Simulation summary

Calculations on LiTi2S4 (P3m1) with r²SCAN+rVV10 yield a volume of 17 Å³ per atom.
Calculations on Ba₂Zn (I4/mmm, tetragonal) with r²SCAN+rVV10 yield a volume of 42 Å³ per atom.
As measured, CdGeO3 (C2/c) has a volume of 13.41 Å³/atom (diffraction). Calculations on cadmium metagermanate ilmenite (R3̄, rhombohedral) with r²SCAN yield a volume of 11 Å³ per atom.
Calculations on Al₈HSc₄ (Amm2, orthorhombic) with r²SCAN yield a volume of 17 Å³ per atom.
Calculations on ZrTiO2 (P31m) with r²SCAN yield a volume of 12 Å³ per atom.
Calculations on Cd(OH)₂·2H₂O (C2/m, monoclinic) with r²SCAN+rVV10 yield a volume of 8 Å³ per atom.
With GGA-PBEsol, we obtain for Er₂NiSb₂ (R3m, rhombohedral) a volume of 23 Å³ per atom.
Calculations on I₂SnY₂ (R3̄m, rhombohedral) with optB86b-vdW yield a volume of 34 Å³ per atom.
Calculations on Bi₄NaTh (Cmcm, orthorhombic) with r²SCAN+rVV10 yield a volume of 31 Å³ per atom.
Calculations on BiLuO₄ (R3̄m, rhombohedral) (NSP calculation) with r²SCAN+rVV10 yield a volume of 12 Å³ per atom.
With rev-vdW-DF2, we obtain for AgPS₄Tl₂ (C222, orthorhombic) a volume of 24 Å³ per atom.
In experiments on Ba2P7Cl (P21/m), the volume is 25.27 Å³/atom (diffraction). With r²SCAN+rVV10, we obtain for Ba2P7Cl (P21/m) a volume of 25 Å³ per atom.